| compound | symmetry | system | method | remark | result | expt. |
|---|---|---|---|---|---|---|
| TlSbTe2 | R-3m | - | PET-OMAD-S (machine-learned potential) | - | bulk modulus 34 GPa | - |
| 3C-carborundum | F4̄3m, No. 216 | under 10 GPa pressure | PET-MAD-S 1.6 (machine-learned potential) | - | V/N 10 Å3/atom | SiC (F-43m) at ambient pressure: volume 10.35 Å³/atom (diffraction) |
| NaSrP | P6̄2m, No. 189 | - | HSE06@PBE | - | calculated Eg 2.1 eV | - |
| B1 strontium monoxide | - | under 9 GPa pressure | GGA-PBEsol | - | bulk modulus 133 GPa | SrO (Fm-3m): bulk modulus 91 GPa (powder, high-pressure X-ray diffraction) |
| CuAu-ordered In₀.₅Ga₀.₅P | - | - | GGA-PBEsol | - | elastic constant C33 113.2 GPa; elastic constant C44 52.25 GPa; isotropic Poisson ratio (VRH) 0.270; HV (empirical estimate) 6.108 GPa; isotropic aggregate VP 5.331 km/s; transverse sound velocity vt of the polycrystalline aggregate 2.991 km/s | - |
| indium monoiodide | P6₃/mmc, No. 194 | - | GGA-PBE | - | calculated lowest direct bandgap 1.029 eV | - |
| MgTi₃B₈ | P6/mmm, No. 191 | - | r²SCAN | doubtful: it includes the strain energy of another functional's geometry | excess enthalpy over a mechanical mixture of P6/mmm MgB₂ and P6/mmm TiB₂ 34.22 meV/atom | - |
| RhCuAg₂ | P4/mmm, No. 123 | - | PET-OMat-S (machine-learned potential) | - | elastic constant C44 63.86 GPa; isotropic Poisson ratio (VRH) 0.358; isotropic aggregate VP 4.210 km/s; transverse sound velocity vt of the polycrystalline aggregate 1.982 km/s; ΘD (elastic) 267.4 K | - |